DFT results

Crystal  Space group  System  Functional  Remark  Volume [Å³/atom]  lab value
LaPdFeGe2  F222  -1.6% biaxial strain in the (001) plane  PET-OMat-S (machine-learned potential)  -  18.8  -
monoclinic In4AlNAs4  Cm  -  GGA-PBEsol  -  23.5  -
Cd5S2Se2Te  Imm2  -  GGA-PBEsol  -  27.8  -
cubic PbVS3  Pm-3m  -  r²SCAN  -  20.2  -
Ge3Si  R-3m  +1% biaxial strain in the (0001) plane  r²SCAN  -  22.5  -
rhombohedral ordered HgSe0.4Te0.6  R3m  biaxially strained by +1% in the (001) plane  GGA-PBEsol  -  33.5  -
CsO3Cl  P21/m  -  MACE-MPA-0 (machine-learned potential)  -  24.0  CsO3Cl (R3m): volume = 19.67 Å³/atom (298 K, diffraction)
monoclinic GaSn11  Cm  biaxially strained by -0.8% in the (001) plane  MACE-MPA-0 (machine-learned potential)  -  27.4  -
3R-molybdenum(IV) telluride  -  -  rev-vdW-DF2  -  25.5  MoTe2 (P63/mmc): volume = 24.96 Å³/atom (diffraction)
orthorhombic InGa3P2As2  Pmm2  biaxially strained by +1% in the (001) plane  MACE-MPA-0 (machine-learned potential)  -  23.9  -
BaSrTi2O6  R3m  -  rigid-ion Morse (force field)  doubtful  12.5  -
orthorhombic PbZrS3  Pnma  biaxially strained by -1.2% in the (010) plane  PET-OMAD-S (machine-learned potential)  -  22.7  unstrained PbZrS3 (Pnma): volume = 23.63 Å³/atom (diffraction)
tetragonal Pb2HfTiO6  P4mm  -  LDA+U  -  12.9  -
orthorhombic Sr2Mn2O5  Pbam  biaxially strained by -1.5% in the (010) plane  GGA-PBEsol  not the ground state  12.3  unstrained Sr2Mn2O5 (Pbam): volume = 12.58 Å³/atom (diffraction)
rhombohedral BaAl2ZrO6  R32  at 6 GPa  DFT-LDA  -  10.3  -
rutile-type calcium dibromide  -  -  MACE-MPA-0 (machine-learned potential)  -  34.7  CaBr2 (Pnnm): volume = 32.74 Å³/atom (diffraction)